Computed values

## IrO2 (P42/mnm, no. 136), under uniaxial strain of -1.5% in the [001] direction
DFT (r2SCAN) results
V/N: 10.6 Å³/atom
observed: unstrained IrO2 (P42/mnm): volume = 10.68 Å³/atom (diffraction)

## LuNbO4 (Cmc21, no. 36)
DFT (r2SCAN) results
V/N: 13.0 Å³/atom

## ScZrN2 (P4/mmm), -1.5% uniaxial strain along [110]
optPBE-vdW results
V/N: 11.8 Å³/atom

## BaSrNb2O6 (Fm-3m, no. 225)
DFT (r2SCAN) results
V/N: 13.5 Å³/atom

## NiAs-type MgSe, biaxially strained by +2% in the (0001) plane
vdW-DF-C09 results
V/N: 21.4 Å³/atom

## RhSn2 (I4/mcm)
PET-OMAD-S (machine-learned potential) results
V/N: 19.3 Å³/atom
observed: volume = 19.25 Å³/atom (diffraction)

## SrPbF6 (R-3)
DFT (r2SCAN) results
V/N: 19.7 Å³/atom
observed: SrPbF6 (P42/mmc): volume = 15.20 Å³/atom (diffraction)

## CdMgSSe (P3m1, no. 156)
optB86b-vdW results
V/N: 25.9 Å³/atom

## TlInCd2F4Cl2 (I4mm, no. 107), at 2 GPa
DFT-PBEsol results
V/N: 19.9 Å³/atom

## BaCa3Pd (Pm-3m, no. 221)
PET-OMat-S (machine-learned potential) results
V/N: 39.1 Å³/atom

## LuYTa2O8 (P2, no. 3)
DFT (r2SCAN) results
V/N: 12.1 Å³/atom

## AuCrO2 (P63/mmc, no. 194)
DFT (r2SCAN) results
remark: not the ground state
V/N: 12.0 Å³/atom

## rock-salt ScS (Fm-3m)
DFT (LDA) results
V/N: 16.6 Å³/atom
observed: volume = 17.23 Å³/atom (diffraction)

## K4SiGeAs4 (I222)
PBEsol+D3(BJ) results
V/N: 27.9 Å³/atom

## ZnO, biaxially strained by -2.4% in the (10-10) plane
DFT (LDA) results
V/N: 11.3 Å³/atom
observed: unstrained ZnO (P63mc): volume = 11.90 Å³/atom (298 K, diffraction)

## Au2CdSnS3Se (Cm)
DFT-PBEsol results
V/N: 23.9 Å³/atom

## HfSe3 (P21/m, no. 11)
rVV10 results
V/N: 24.4 Å³/atom

## Ge2PtSe5S (Cm, no. 8)
rVV10 results
V/N: 22.7 Å³/atom

## Sc2N (P63mc)
DFT (r2SCAN) results
V/N: 16.1 Å³/atom

## Li2Tl2SSe3 (C2, no. 5)
HSEsol results
V/N: 25.4 Å³/atom

## Ba2PdGa (R3m)
r2SCAN+rVV10 results
V/N: 38.0 Å³/atom

## SiO2 (Pna21, no. 33)
hybrid DFT (HSE06) results
remark: doubtful: two programs disagree under PBEsol
V/N: 15.3 Å³/atom
observed: SiO2 (P3221): volume = 12.56 Å³/atom (diffraction)

## NaZnP (P-6m2)
DFT-PBEsol results
V/N: 20.4 Å³/atom

## Cs2MgH4 (I4/mmm, no. 139)
DFT (LDA) results
V/N: 17.6 Å³/atom
observed: Cs2MgH4 (Pnma): volume = 23.59 Å³/atom (diffraction)

## InGaPAs (R3m), -1.5% biaxial strain in the (0001) plane
CHGNet 0.3.0 (machine-learned potential) results
V/N: 24.5 Å³/atom

## Nb2Pd (Fmmm, no. 69), biaxially strained by +1% in the (100) plane
HSE12s results
V/N: 16.7 Å³/atom

## ScNbV4 (F-43m, no. 216)
DFT-PBEsol results
V/N: 15.2 Å³/atom

## CsCaH2F (P4/mmm, no. 123)
PET-MAD-S 1.6+D3(BJ) (machine-learned potential) results
V/N: 18.7 Å³/atom

## ordered Ba0.25Sr0.75O (Pm-3m, no. 221), at 4 GPa
MS-B86bl results
V/N: 18.0 Å³/atom

## PdPtNi2GeSi (P4mm, no. 99)
DFT-PBEsol results
V/N: 12.9 Å³/atom

## RbMg3ZnPAs2 (Pmm2, no. 25)
DFT (r2SCAN) results
V/N: 24.4 Å³/atom

## YZr2N3 (I4/mmm, no. 139), biaxially strained by -1% in the (001) plane
WC results
V/N: 12.4 Å³/atom